## CsTmO<sub>2</sub> (No. 166)
DFT (PBEsol) results
compression modulus: 84 GPa

## CsCoC<sub>4</sub>O<sub>4</sub> (No. 82), (001)-plane biaxial strain: -0.5%
r2SCAN meta-GGA results
cell parameter a: 8.285 angstrom
c lattice constant: 5.342 angstrom
theoretical density: 2.752 g/cm^3
mean nearest-neighbour (NN) spacing: 1.423 angstrom
minimum first-shell distance around Co: 1.739 angstrom
maximum first-shell bond length around cobalt: 1.739 angstrom

## Pt3SSe5 (P31m)
r²SCAN+D3(BJ) results
calculated energy band gap: 0.0 eV

## Ce<sub>2</sub>AgAuSn<sub>2</sub> (No. 156), lattice parameters set to Ce<sub>2</sub>AgAuGe<sub>2</sub> values
r2SCAN meta-GGA results
remark: doubtful: the cell isn't fully relaxed
density of electronic states g(E) within roughly 0.2 eV on either side of the Fermi level: 0.544 states/eV per atom
spin polarization around the Fermi energy: 88.16 %
highest spin magnetic moment among all atomic sites: 0.980 μB

## trigonal STe$_{7}$V$_{2}$W$_{2}$ (P3m1, #156)
rev-vdW-DF2 results
density of electronic states g(E) within roughly 0.4 eV on either side of the Fermi level: 0.478 states/eV per atom
spin polarization around the Fermi energy: -10.16 %
highest spin magnetic moment among all atomic sites: 0.814 μB

## NiB<sub>4</sub> (No. 166), (0001)-plane biaxial strain: -0.8%
r2SCAN meta-GGA results
ε<sub>zz</sub> (z normal to the (0001) plane): 0.506 %

## W<sub>4</sub>NiGaS<sub>8</sub> (No. 216)
GFN1-xTB (tight binding) results
remark: doubtful: the average over energy may be far from the value at the Fermi level itself, and can even change the other way
density of electronic states g(E) within roughly 0.4 eV on either side of the Fermi level: 0.562 states/eV per atom

## Nb5W4Co (P4/mmm)
SevenNet-l3i5 (machine-learned potential) results
remark: without LO-TO splitting
highest-frequency Γ mode without LO–TO splitting: 215 cm^-1

## VW<sub>2</sub>AlC<sub>2</sub> (No. 194)
LAK results
density of electronic states g(E) within roughly 0.4 eV on either side of the Fermi level: 0.637 states/eV per atom

## trigonal BaMoO$_{6}$P (#163)
HSE06 hybrid DFT results
highest spin magnetic moment among all atomic sites: 0.853 μB

## Ag<sub>3</sub>PS<sub>4</sub> (silver tetrathiophosphate) (No. 121), (001)-plane biaxial strain: -3%
HSE12s results
calculated energy band gap: 2.3 eV
lab value: unstrained Ag3PS4 (Pmn21): optical gap = 2.43 eV (at room temperature, by diffuse reflectance)

## Cl (chlorine) (No. 64)
rev-vdW-DF2 results
V/N: 26 Å3/atom
lab value: volume = 28.35 Å³/atom (100 K, diffraction)

## Cs<sub>2</sub>CaZn<sub>2</sub>S<sub>4</sub> (No. 12), under uniaxial strain of +2% in the [010] direction, other dimensions fixed
HSE06 hybrid DFT results
electron band mass: 0.29 mₑ

## CuPbS<sub>3</sub> (No. 11)
r²SCAN+rVV10 results
remark: doubtful: the cell's symmetry or starting geometry may have kept it from a lower structure
mean distance d<sub>avg</sub> of the 4 nearest atoms from the Pb site: 2.825 angstrom

## Fe<sub>7</sub>Pt (No. 47), lattice parameters set to Fe<sub>7</sub>Ni values
r2SCAN meta-GGA results
longitudinal acoustic velocity (polycrystalline average): 5.954 km/s
polycrystalline transverse sound velocity: 2.952 km/s
Debye temperature (elastic): 435.3 K

## Ca<sub>3</sub>Mo<sub>2</sub>O<sub>7</sub> (No. 139)
r2SCAN meta-GGA results
formation energy per atom: -2.6 eV/atom